Relaxed structures from a DFT study of K on Si's site in Si (Fd-3m)

They can include metastable forms and reference structures, such as a clean host or a free molecule. Learned potentials proposed many of the starting structures, and made any amorphous part.

A periodic cell (KSi53, charge -2, net moment 1 μB), relaxed in DD-RSH-CAM:
54
Lattice="8.1665 -8.1665 0 8.1665 0 8.1665 0 -8.1665 8.1665" pbc="T T T"
K 8.86 -7.478 1.923
Si 4.76 -3.405 1.951
Si 6.829 -5.462 2.594
Si 2.715 -1.338 2.6
Si 8.83 -10.296 3.431
Si 6.034 -7.505 3.43
Si 3.422 -4.745 3.376
Si 7.491 -8.843 4.706
Si 10.209 -6.124 4.713
Si 4.713 -6.133 4.777
Si 2.034 -3.453 4.779
Si 7.492 -3.347 4.784
Si 4.819 -0.674 4.783
Si 8.904 -13.021 6.131
Si 6.124 -10.21 6.067
Si 11.595 -10.235 6.105
Si 8.848 -7.485 6.097
Si 3.314 -7.43 6.131
Si 6.097 -4.739 6.105
Si 7.525 -11.575 7.388
Si 10.223 -8.862 7.438
Si 4.758 -8.81 7.388
Si 12.939 -6.163 7.382
Si 7.471 -6.11 7.438
Si 10.169 -3.393 7.382
Si 4.763 -3.404 7.515
Si 1.815 -6.353 7.56
Si 7.723 -0.442 7.571
Si 11.469 -13.03 8.668
Si 6.131 -12.942 8.695
Si 3.39 -10.201 8.696
Si 14.394 -10.107 8.663
Si 8.835 -10.213 8.808
Si 6.12 -7.498 8.808
Si 11.575 -7.474 8.804
Si 8.858 -4.757 8.804
Si 10.225 -11.608 10.107
Si 12.975 -8.862 10.102
Si 4.725 -6.107 10.106
Si 7.473 -3.357 10.104
Si 7.47 -8.863 10.179
Si 10.22 -6.113 10.174
Si 14.301 -12.933 11.478
Si 6.096 -10.236 11.545
Si 11.566 -10.199 11.478
Si 8.846 -7.487 11.532
Si 11.667 -15.631 11.608
Si 8.868 -12.836 11.608
Si 12.934 -11.565 12.835
Si 10.218 -8.854 12.882
Si 7.478 -6.115 12.882
Si 11.576 -12.922 14.23
Si 14.385 -15.708 14.301
Si 8.79 -10.112 14.301

A periodic cell (KSi53, charge -1, net moment 2 μB), relaxed in DD-RSH-CAM:
54
Lattice="8.1665 -8.1665 0 8.1665 0 8.1665 0 -8.1665 8.1665" pbc="T T T"
K 8.845 -7.492 1.862
Si 4.761 -3.408 1.951
Si 6.875 -5.507 2.561
Si 2.664 -1.29 2.564
Si 8.831 -10.305 3.436
Si 6.027 -7.501 3.436
Si 3.41 -4.756 3.357
Si 7.494 -8.84 4.719
Si 10.206 -6.128 4.72
Si 4.7 -6.121 4.778
Si 2.047 -3.465 4.781
Si 7.48 -3.339 4.773
Si 4.823 -0.688 4.772
Si 8.884 -13.01 6.127
Si 6.117 -10.212 6.063
Si 11.586 -10.224 6.104
Si 3.325 -7.455 6.122
Si 8.847 -7.482 6.097
Si 6.11 -4.748 6.1
Si 7.519 -11.568 7.393
Si 10.216 -8.852 7.44
Si 4.766 -8.81 7.4
Si 12.931 -6.158 7.386
Si 7.478 -6.115 7.443
Si 10.171 -3.399 7.394
Si 1.849 -6.325 7.519
Si 4.768 -3.402 7.497
Si 7.68 -0.484 7.512
Si 11.48 -13.013 8.684
Si 6.106 -12.919 8.702
Si 3.417 -10.225 8.706
Si 14.377 -10.117 8.688
Si 8.84 -10.213 8.802
Si 6.125 -7.494 8.81
Si 11.573 -7.474 8.8
Si 8.858 -4.762 8.805
Si 10.225 -11.594 10.111
Si 12.962 -8.852 10.109
Si 4.734 -6.106 10.104
Si 7.479 -3.366 10.105
Si 7.485 -8.855 10.167
Si 10.212 -6.125 10.167
Si 14.298 -12.929 11.476
Si 6.109 -10.223 11.519
Si 11.575 -10.205 11.486
Si 8.84 -7.483 11.532
Si 11.67 -15.627 11.598
Si 8.871 -12.832 11.601
Si 12.937 -11.572 12.838
Si 10.219 -8.853 12.865
Si 7.474 -6.108 12.873
Si 11.575 -12.918 14.228
Si 14.367 -15.686 14.284
Si 8.817 -10.128 14.284

A periodic cell (KSi53, charge -1), relaxed in DD-RSH-CAM:
54
Lattice="8.1665 -8.1665 0 8.1665 0 8.1665 0 -8.1665 8.1665" pbc="T T T"
K 8.854 -7.479 1.932
Si 4.767 -3.399 2.043
Si 6.892 -5.541 2.449
Si 2.63 -1.271 2.449
Si 8.847 -10.318 3.427
Si 6.01 -7.487 3.424
Si 3.398 -4.77 3.398
Si 7.502 -8.831 4.674
Si 10.192 -6.141 4.669
Si 4.704 -6.134 4.806
Si 2.034 -3.461 4.806
Si 7.493 -3.337 4.814
Si 4.831 -0.67 4.814
Si 6.133 -10.2 6.039
Si 8.877 -13.021 6.136
Si 11.592 -10.23 6.112
Si 3.31 -7.456 6.138
Si 8.848 -7.485 6.077
Si 6.1 -4.742 6.113
Si 7.523 -11.541 7.387
Si 10.216 -8.85 7.43
Si 4.788 -8.814 7.387
Si 12.909 -6.154 7.389
Si 7.481 -6.118 7.429
Si 10.177 -3.426 7.385
Si 4.761 -3.405 7.515
Si 1.812 -6.351 7.556
Si 7.72 -0.448 7.566
Si 11.466 -13.033 8.672
Si 6.111 -12.907 8.67
Si 3.421 -10.226 8.669
Si 14.395 -10.108 8.67
Si 8.84 -10.198 8.806
Si 6.132 -7.493 8.804
Si 11.564 -7.475 8.805
Si 8.857 -4.769 8.804
Si 10.218 -11.602 10.1
Si 12.963 -8.86 10.098
Si 4.733 -6.113 10.101
Si 7.476 -3.369 10.1
Si 7.485 -8.845 10.173
Si 10.21 -6.122 10.172
Si 14.288 -12.925 11.477
Si 11.572 -10.211 11.474
Si 8.85 -7.486 11.541
Si 11.687 -15.661 11.594
Si 8.837 -12.816 11.595
Si 6.133 -10.198 11.567
Si 12.93 -11.567 12.838
Si 10.226 -8.863 12.872
Si 7.472 -6.108 12.87
Si 11.561 -12.939 14.2
Si 14.389 -15.677 14.309
Si 8.819 -10.113 14.308

A periodic cell (KSi53, charge +1, net moment 2 μB), relaxed in DD-RSH-CAM:
54
Lattice="8.1665 -8.1665 0 8.1665 0 8.1665 0 -8.1665 8.1665" pbc="T T T"
Si 4.727 -3.408 2.059
Si 7.132 -5.883 2.289
Si 2.314 -1.078 2.359
Si 8.758 -10.274 3.449
Si 6.073 -7.561 3.426
Si 3.372 -4.789 3.416
Si 10.165 -6.153 4.731
Si 7.462 -8.86 4.78
Si 4.754 -6.134 4.762
Si 2.03 -3.435 4.794
Si 7.479 -3.384 4.759
Si 4.776 -0.678 4.768
Si 8.739 -12.922 6.101
Si 6.075 -10.227 6.117
Si 11.567 -10.206 6.12
Si 3.403 -7.537 6.075
Si 8.825 -7.496 6.122
Si 6.113 -4.753 6.114
Si 2.636 -5.487 6.802
Si 10.159 -3.434 7.449
Si 7.446 -0.702 7.442
Si 7.45 -11.548 7.49
Si 4.754 -8.841 7.482
Si 10.199 -8.849 7.459
Si 7.47 -6.119 7.455
Si 12.878 -6.149 7.453
Si 4.839 -3.317 7.47
Si 6.052 -12.924 8.786
Si 11.659 -12.82 8.815
Si 3.385 -10.252 8.775
Si 8.827 -10.19 8.826
Si 6.128 -7.488 8.825
Si 11.536 -7.492 8.841
Si 8.827 -4.783 8.84
K 9.439 -15.157 8.917
Si 14.328 -10.159 8.865
Si 10.185 -11.563 10.157
Si 7.466 -8.85 10.192
Si 12.89 -8.859 10.183
Si 4.75 -6.135 10.153
Si 10.191 -6.128 10.193
Si 7.459 -3.434 10.183
Si 8.827 -7.487 11.548
Si 11.589 -15.65 11.577
Si 8.837 -12.908 11.563
Si 14.249 -12.943 11.554
Si 6.113 -10.206 11.56
Si 11.54 -10.226 11.555
Si 12.89 -11.588 12.911
Si 10.173 -8.858 12.892
Si 7.447 -6.147 12.89
Si 14.289 -15.652 14.303
Si 11.525 -12.954 14.262
Si 8.828 -10.189 14.294

A periodic cell (KSi53, charge +1), relaxed in DD-RSH-CAM with forces of up to 0.14 eV/Å left:
54
Lattice="8.1665 -8.1665 0 8.1665 0 8.1665 0 -8.1665 8.1665" pbc="T T T"
Si 4.732 -3.41 2.065
Si 7.127 -5.886 2.332
Si 2.296 -1.067 2.389
Si 8.749 -10.271 3.449
Si 6.07 -7.576 3.432
Si 3.368 -4.794 3.411
Si 10.17 -6.145 4.739
Si 7.466 -8.86 4.789
Si 4.731 -6.125 4.774
Si 2.042 -3.456 4.803
Si 7.471 -3.381 4.754
Si 4.769 -0.68 4.758
Si 8.742 -12.934 6.107
Si 6.076 -10.23 6.123
Si 11.564 -10.206 6.118
Si 3.396 -7.546 6.082
Si 8.827 -7.49 6.123
Si 6.111 -4.755 6.113
Si 2.672 -5.462 6.759
Si 7.449 -0.69 7.432
Si 7.45 -11.56 7.484
Si 4.745 -8.852 7.48
Si 10.195 -8.85 7.458
Si 12.883 -6.155 7.454
Si 7.466 -6.12 7.456
Si 10.156 -3.428 7.455
Si 4.832 -3.321 7.474
Si 6.056 -12.928 8.796
Si 11.647 -12.834 8.798
Si 3.385 -10.252 8.794
Si 8.823 -10.196 8.824
Si 6.119 -7.493 8.823
Si 11.537 -7.496 8.841
Si 8.821 -4.781 8.841
K 9.45 -15.147 8.9
Si 14.336 -10.151 8.857
Si 10.194 -11.566 10.148
Si 4.747 -6.126 10.148
Si 12.893 -8.867 10.182
Si 7.47 -8.845 10.188
Si 10.187 -6.132 10.189
Si 7.453 -3.428 10.185
Si 11.587 -15.628 11.57
Si 8.86 -12.906 11.556
Si 14.25 -12.945 11.551
Si 6.116 -10.2 11.553
Si 11.538 -10.23 11.551
Si 8.828 -7.487 11.552
Si 12.896 -11.585 12.907
Si 10.18 -8.864 12.889
Si 7.445 -6.14 12.89
Si 14.29 -15.659 14.292
Si 11.534 -12.944 14.269
Si 8.826 -10.182 14.293

A periodic cell (KSi53, net moment 1 μB), relaxed in HSE06 with forces of up to 0.12 eV/Å left:
54
Lattice="8.1665 -8.1665 0 8.1665 0 8.1665 0 -8.1665 8.1665" pbc="T T T"
Si 7.429 -6.173 1.983
Si 4.733 -3.427 2.062
Si 2.222 -1.112 2.51
Si 6.176 -7.553 3.361
Si 3.406 -4.832 3.41
Si 8.747 -10.359 3.562
Si 4.853 -6.167 4.69
Si 7.441 -8.886 4.814
Si 10.123 -6.125 4.757
Si 7.492 -3.39 4.762
Si 4.75 -0.682 4.775
Si 2.146 -3.611 4.962
Si 3.448 -7.46 6.001
Si 8.803 -7.5 6.144
Si 6.104 -4.745 6.114
Si 8.639 -12.967 6.167
Si 6.013 -10.217 6.153
Si 11.57 -10.197 6.167
Si 2.672 -5.349 6.699
Si 7.367 -11.56 7.523
Si 10.169 -8.853 7.49
Si 4.674 -8.82 7.506
Si 7.442 -6.116 7.477
Si 12.855 -6.13 7.477
Si 10.118 -3.394 7.489
Si 4.853 -3.305 7.508
Si 7.468 -0.581 7.554
K 1.736 -7.271 8.688
Si 11.626 -12.795 8.806
Si 8.79 -10.212 8.841
Si 6.086 -7.487 8.842
Si 6.052 -12.975 8.868
Si 3.354 -10.255 8.87
Si 14.349 -10.146 8.886
Si 11.53 -7.504 8.86
Si 8.807 -4.783 8.868
Si 10.16 -11.576 10.186
Si 7.436 -8.851 10.206
Si 12.898 -8.865 10.213
Si 4.694 -6.132 10.166
Si 10.173 -6.144 10.21
Si 7.444 -3.443 10.231
Si 8.777 -12.966 11.514
Si 11.546 -15.641 11.625
Si 14.196 -12.951 11.573
Si 6.096 -10.218 11.581
Si 11.507 -10.213 11.565
Si 8.797 -7.491 11.572
Si 12.844 -11.58 12.932
Si 10.159 -8.845 12.931
Si 7.387 -6.159 12.908
Si 14.248 -15.672 14.336
Si 11.48 -12.933 14.301
Si 8.767 -10.143 14.34

A periodic cell (KSi53, net moment 1 μB), relaxed in DD-RSH-CAM with forces of up to 0.12 eV/Å left:
54
Lattice="8.1665 -8.1665 0 8.1665 0 8.1665 0 -8.1665 8.1665" pbc="T T T"
Si 7.424 -6.178 1.981
Si 4.73 -3.428 2.065
Si 2.22 -1.109 2.507
Si 6.171 -7.554 3.362
Si 3.398 -4.83 3.413
Si 8.739 -10.361 3.565
Si 4.85 -6.163 4.692
Si 7.435 -8.886 4.814
Si 10.122 -6.127 4.756
Si 7.492 -3.39 4.762
Si 4.751 -0.683 4.777
Si 2.129 -3.596 4.948
Si 3.452 -7.467 6.002
Si 8.8 -7.501 6.142
Si 6.104 -4.746 6.115
Si 8.653 -12.972 6.174
Si 6.014 -10.223 6.154
Si 11.564 -10.198 6.165
Si 2.702 -5.341 6.689
Si 7.373 -11.564 7.522
Si 10.167 -8.852 7.489
Si 4.677 -8.824 7.506
Si 7.442 -6.117 7.477
Si 12.852 -6.13 7.476
Si 10.117 -3.396 7.489
Si 4.851 -3.303 7.504
Si 7.471 -0.576 7.56
K 1.741 -7.258 8.681
Si 11.632 -12.794 8.81
Si 8.792 -10.215 8.842
Si 6.086 -7.488 8.844
Si 6.051 -12.975 8.866
Si 3.352 -10.253 8.868
Si 14.347 -10.143 8.884
Si 11.53 -7.506 8.86
Si 8.804 -4.783 8.869
Si 10.161 -11.58 10.186
Si 7.439 -8.852 10.206
Si 12.895 -8.867 10.215
Si 4.697 -6.131 10.168
Si 10.172 -6.144 10.209
Si 7.439 -3.441 10.229
Si 8.775 -12.969 11.513
Si 11.547 -15.641 11.625
Si 14.199 -12.952 11.577
Si 6.097 -10.217 11.58
Si 11.505 -10.217 11.567
Si 8.799 -7.491 11.574
Si 12.843 -11.582 12.931
Si 10.159 -8.847 12.932
Si 7.394 -6.156 12.912
Si 14.249 -15.669 14.337
Si 11.478 -12.933 14.3
Si 8.767 -10.143 14.343

A periodic cell (KSi53, charge +3), relaxed in HSE06:
54
Lattice="8.1665 -8.1665 0 8.1665 0 8.1665 0 -8.1665 8.1665" pbc="T T T"
Si 4.768 -3.398 2.041
Si 7.204 -5.845 2.374
Si 2.319 -0.963 2.372
Si 8.775 -10.234 3.431
Si 6.103 -7.559 3.431
Si 3.399 -4.769 3.371
Si 4.779 -6.097 4.722
Si 2.071 -3.393 4.726
Si 7.455 -3.4 4.74
Si 4.757 -0.707 4.734
Si 7.486 -8.849 4.811
Si 10.206 -6.125 4.813
Si 8.824 -12.882 6.101
Si 11.553 -10.196 6.115
Si 3.454 -7.5 6.101
Si 8.845 -7.487 6.147
Si 6.136 -4.78 6.115
Si 6.12 -10.21 6.16
Si 2.522 -5.641 7.093
Si 7.018 -1.155 7.097
Si 4.748 -3.418 7.422
Si 7.511 -11.542 7.513
Si 4.791 -8.819 7.513
Si 10.207 -8.847 7.479
Si 12.91 -6.151 7.514
Si 7.487 -6.124 7.479
Si 10.186 -3.425 7.515
K 8.852 -15.643 8.541
Si 6.123 -12.925 8.812
Si 3.409 -10.209 8.812
Si 14.22 -10.281 8.941
Si 8.858 -10.181 8.858
Si 6.152 -7.472 8.857
Si 11.544 -7.499 8.854
Si 8.837 -4.79 8.856
Si 11.618 -12.878 8.963
Si 10.203 -11.509 10.23
Si 12.873 -8.85 10.218
Si 7.492 -8.839 10.2
Si 4.821 -6.13 10.228
Si 10.207 -6.129 10.197
Si 7.483 -3.462 10.218
Si 6.133 -10.195 11.543
Si 8.85 -7.483 11.549
Si 11.587 -15.589 11.603
Si 8.909 -12.906 11.607
Si 14.29 -12.929 11.637
Si 11.572 -10.209 11.638
Si 10.183 -8.808 12.928
Si 7.519 -6.155 12.929
Si 12.929 -11.572 12.98
Si 14.253 -15.632 14.27
Si 11.571 -12.931 14.331
Si 8.88 -10.244 14.271

A periodic cell (KSi53, charge +2, atomic moments summing to 0.4 μB), relaxed in HSE06:
54
Lattice="8.1665 -8.1665 0 8.1665 0 8.1665 0 -8.1665 8.1665" pbc="T T T"
Si 4.758 -3.41 2.08
Si 7.241 -5.902 2.343
Si 2.267 -0.937 2.353
Si 6.105 -7.556 3.447
Si 3.39 -4.78 3.422
Si 8.775 -10.234 3.452
Si 7.477 -8.857 4.821
Si 4.772 -6.119 4.764
Si 10.198 -6.132 4.811
Si 2.052 -3.404 4.77
Si 7.455 -3.403 4.771
Si 4.754 -0.707 4.765
Si 8.786 -12.891 6.09
Si 3.443 -7.534 6.087
Si 6.103 -10.225 6.16
Si 11.565 -10.216 6.152
Si 8.839 -7.492 6.159
Si 6.114 -4.767 6.152
Si 2.615 -5.543 6.902
Si 7.072 -1.1 7.106
Si 7.487 -11.557 7.513
Si 10.207 -8.853 7.489
Si 4.772 -8.84 7.513
Si 7.479 -6.124 7.489
Si 12.91 -6.144 7.517
Si 4.769 -3.396 7.509
Si 10.192 -3.425 7.519
K 9.005 -15.517 8.433
Si 6.113 -12.93 8.839
Si 3.405 -10.22 8.84
Si 11.599 -12.896 8.906
Si 8.846 -10.196 8.857
Si 14.263 -10.238 8.939
Si 6.135 -7.484 8.857
Si 11.546 -7.498 8.864
Si 8.836 -4.787 8.864
Si 10.195 -11.549 10.208
Si 7.481 -8.849 10.204
Si 12.893 -8.845 10.223
Si 4.779 -6.137 10.207
Si 10.21 -6.123 10.212
Si 7.488 -3.443 10.225
Si 8.844 -7.489 11.55
Si 11.582 -15.604 11.608
Si 8.893 -12.912 11.61
Si 14.267 -12.934 11.597
Si 6.132 -10.197 11.572
Si 11.566 -10.229 11.597
Si 10.197 -8.835 12.902
Si 7.492 -6.14 12.901
Si 12.919 -11.579 12.959
Si 14.258 -15.616 14.269
Si 11.567 -12.934 14.327
Si 8.893 -10.238 14.271

A periodic cell (KSi53, charge +1), relaxed in HSE06:
54
Lattice="8.1665 -8.1665 0 8.1665 0 8.1665 0 -8.1665 8.1665" pbc="T T T"
Si 4.739 -3.408 2.065
Si 7.196 -5.933 2.31
Si 2.233 -0.994 2.361
Si 6.091 -7.573 3.445
Si 3.383 -4.788 3.413
Si 8.759 -10.263 3.474
Si 7.461 -8.868 4.807
Si 4.753 -6.116 4.77
Si 10.174 -6.138 4.763
Si 2.066 -3.456 4.814
Si 7.463 -3.389 4.754
Si 4.757 -0.687 4.751
Si 8.75 -12.905 6.096
Si 6.069 -10.233 6.139
Si 11.569 -10.202 6.136
Si 3.429 -7.529 6.067
Si 8.826 -7.492 6.134
Si 6.112 -4.749 6.131
Si 2.753 -5.375 6.673
Si 7.288 -0.855 7.317
Si 7.452 -11.558 7.492
Si 4.744 -8.844 7.489
Si 10.196 -8.848 7.469
Si 7.468 -6.118 7.465
Si 12.887 -6.144 7.486
Si 10.17 -3.424 7.486
Si 4.819 -3.331 7.494
K 9.376 -15.212 8.595
Si 6.078 -12.93 8.822
Si 11.629 -12.847 8.808
Si 3.385 -10.232 8.823
Si 8.828 -10.198 8.832
Si 6.117 -7.485 8.831
Si 14.305 -10.188 8.921
Si 11.537 -7.498 8.854
Si 8.82 -4.781 8.852
Si 10.197 -11.566 10.158
Si 12.888 -8.855 10.213
Si 7.472 -8.841 10.187
Si 4.741 -6.122 10.154
Si 10.194 -6.124 10.197
Si 7.469 -3.437 10.221
Si 11.573 -15.617 11.573
Si 8.867 -12.912 11.563
Si 14.24 -12.949 11.564
Si 6.121 -10.195 11.554
Si 11.537 -10.235 11.567
Si 8.83 -7.484 11.55
Si 12.893 -11.588 12.925
Si 10.193 -8.843 12.893
Si 7.462 -6.128 12.892
Si 14.268 -15.629 14.278
Si 11.537 -12.943 14.293
Si 8.859 -10.203 14.281
